## NaH<sub>3</sub>Se<sub>2</sub>O<sub>6</sub> (P2<sub>1</sub>/c, No. 14)
PBEsol results
cell parameter a: 5.760 angstrom
cell length b: 4.785 angstrom
unit cell parameter beta: 117.96 deg

## NaYbP2S6 (P-1)
rVV10 results
cell parameter a: 6.943 angstrom
cell length b: 7.118 angstrom
cell parameter along the c axis: 9.169 angstrom
α: 87.52 deg
unit cell parameter beta: 86.96 deg
γ: 88.76 deg

## GdPt<sub>2</sub> (Fd-3m, No. 227)
r2SCAN+rVV10 results
cell parameter a: 7.643 angstrom
lab value: a = 7.635 Å (MgCu2 type, X-ray diffraction)

## Rh<sub>2</sub>S<sub>3</sub> (Pbcn, No. 60)
AM05 results
cell parameter a: 8.408 angstrom
cell length b: 5.955 angstrom
cell parameter along the c axis: 6.090 angstrom
lab value: a = 8.462, b = 5.985, c = 6.138 Å (diffraction, on the paper's own axes)